Computed values

Crystal & Space group & System & observed & Functional & Result \\
\hline
Pd$_{8}$AuAl$_{2}$ & C2/m & - & - & r²SCAN & theoretical bandgap 0.00 eV \\
BaSO$_{4}$ & P6$_{2}$22 & compare: structure & - & PBEsol against the same structure relaxed again & PBEsol energy relative to the lower-energy structure in its trial report 39 meV/atom \\
Mn$_{4}$ZnGa$_{3}$ & P4/mmm & - & - & r²SCAN & ΔE$_{f}$ -0.20 eV atom⁻¹ \\
Nb$_{4}$Fe$_{4}$Ge$_{3}$Si$_{4}$ & I4/mmm & - & - & r²SCAN & crystallographic density D$_{x}$ 7.42 g/cm^3; decomposition energy (negative if stable) 47 meV/atom; atomisation energy per atom 5.39 eV atom⁻¹; Fermi-level density of states 0.54 per eV per atom \\
Cu$_{2}$SnO$_{5}$ & Cmcm & - & - & r2SCAN+rVV10 & ΔE$_{f}$ -0.97 eV atom⁻¹ \\
LaCuAl$_{3}$ & I4mm & - & - & r²SCAN & crystallographic density D$_{x}$ 4.80 g/cm^3; decomposition energy (negative if stable) -31 meV/atom; atomisation energy per atom 4.23 eV atom⁻¹; Fermi-level density of states 0.27 per eV per atom \\
Ni2Pd16B3 & C2/m & - & - & r²SCAN & rigidity modulus 46 GPa; modulus of elasticity 127 GPa \\
EuTiCr$_{3}$As$_{5}$ & Cm & - & - & r²SCAN & crystallographic density D$_{x}$ 6.41 g/cm^3; decomposition energy (negative if stable) 130 meV/atom; atomisation energy per atom 3.77 eV atom⁻¹; Fermi-level density of states 0.37 per eV per atom \\
CdTe & Pnnm & - & CdTe (F-43m): volume = 34.01 Å³/atom (diffraction) & r2SCAN+rVV10 & average volume per atom 34.0 Å3/atom \\
CoSbF6 & P-1 & - & - & r2SCAN+U+rVV10 & theoretical bandgap 3.83 eV \\
SrGa2GeSiO8 & C2/c & - & - & r²SCAN & ΔE$_{f}$ -2.47 eV atom⁻¹ \\
MoGeBi & I4/mmm & - & - & r2SCAN+rVV10 & average volume per atom 22.7 Å3/atom \\